compound	space group	case	expt.	functional	remark	result
cubic TiFe4Au	F-43m	-	-	PBEsol+DMFT	-	largest lasting moment of a d shell in the paramagnet 1.533 μB; largest instantaneous moment of a d shell 2.251 μB; mass enhancement of the quasiparticles 3.635
tetragonal AgCuHgSnTe4	I-4	external pressure of 2 GPa	-	r2SCAN	without LO-TO splitting	highest zone-center phonon 192 cm⁻¹
CaPdSn	P4/nmm	on the lattice of CaNiSn	-	r2SCAN	-	lowest optical phonon at the zone centre (negative if imaginary) 64.64 cm⁻¹
Na2LiSb	P63/mmc	-	-	PBEsol	-	lattice constant a 4.952 Å; lattice constant c 9.591 Å; density 2.849 g/cm³; mean distance to the nearest neighbour 3.003 Å
CdSn2As2	R-3m	-	-	HSE06	-	bulk modulus 54 GPa
tetragonal SrMgO2	P4/nmm	with the lattice vectors of BaMgO2	-	DD-PBE0	-	calculated smallest direct gap 5.455 eV
LiAgIn2S4	I-4	-	-	HSE06	-	lowest optical phonon at the zone centre (negative if imaginary) 56.39 cm⁻¹
triclinic Cu2InAlOSe3	P1	-	-	r2SCAN	without LO-TO splitting	highest zone-center phonon 670 cm⁻¹
tetragonal Na2Li2SSe	P4mm	-	-	PBEsol	-	static dielectric constant 10.0
La2YO3	P-3m1	+2.4% biaxial strain in the (0001) plane	-	PBEsol	-	volume 15.8 Å³ per atom
tetragonal CuAu2AsSe4	I-42m	-	-	HSE06	-	volume 24.3 Å³ per atom
tetragonal Cu2AgZn	P4/mmm	-	-	vdW-DF3-opt2	-	density of states within about 0.2 eV of the Fermi level 0.288 states/eV per atom
orthorhombic WCoIr	Imm2	-	-	HISS	doubtful: it relaxed to a cell whose proportions differ from the given one's by over 8%	volume 13.8 Å³ per atom
RbBiSTe	R3m	-	-	PET-OMat-S+D3(BJ) (machine-learned potential)	-	volume 32.8 Å³ per atom
α-NSe	-	external pressure of 0.5 GPa	NSe (monoclinic, C2/c) at ambient pressure: density 4.2 g/cm³; NSe (C2/c): a = 9.65, b = 9.73, c = 6.47 Å (on the paper's own axes)	r2SCAN+D3(BJ)	-	lattice constant a 9.580 Å; lattice constant b 9.636 Å; lattice constant c 6.331 Å; density 4.363 g/cm³; mean distance to the nearest neighbour 1.786 Å; shortest distance from N to its first shell of neighbours 1.784 Å
rhombohedral YCo2Zn	R3m	-	-	optB86b-vdW	-	density of states within about 0.2 eV of the Fermi level 1.069 states/eV per atom; mean Fermi velocity 2.176 10⁵ m/s; spin polarisation near the Fermi level -38.07 %; largest spin moment on one atom 1.172 μB
monoclinic In5GaAs2P4	C2	-	-	r2SCAN	-	mean distance from the P site to its 4 nearest neighbours 2.536 Å
In2Ga4PSb5	P3m1	-	-	HISS	-	electron effective mass 0.11 electron masses
orthorhombic TiNbPd4	Cmmm	-	-	PBEsol	doubtful: the cell and its end members may not have kept one structure	energy of mixing from NbPd2 and TiPd2 in the I4/mmm structure -13.42 meV/atom
CdHg3Zn2Se6	P3m1	-	-	PET-MAD-S 1.6 (machine-learned potential)	-	elastic constant C44 15.65 GPa; Poisson's ratio (Hill average) 0.345; longitudinal speed of sound in a polycrystal 3.311 km/s; transverse speed of sound in a polycrystal 1.610 km/s; elastic Debye temperature 179.1 K
Ag2CdZrS4	I-42m	-0.5% biaxial strain in the (100) plane	-	r2SCAN	-	calculated smallest direct gap 1.800 eV
monoclinic LuScCF2	C2/m	-	-	r2SCAN+D3(BJ)	doubtful	electron effective mass 0.63 electron masses
ZnAl2O4 spinel	-	-0.75% axial strain in the [110] direction	-	HSE06	-	lowest optical phonon at the zone centre (negative if imaginary) 194.6 cm⁻¹
orthorhombic Ta2O5	Cmmm	external pressure of 4.5 GPa	Ta2O5 (phase not stated) at ambient pressure: band gap 4.0 eV (approximate)	LDA	-	calculated band gap 2.15 eV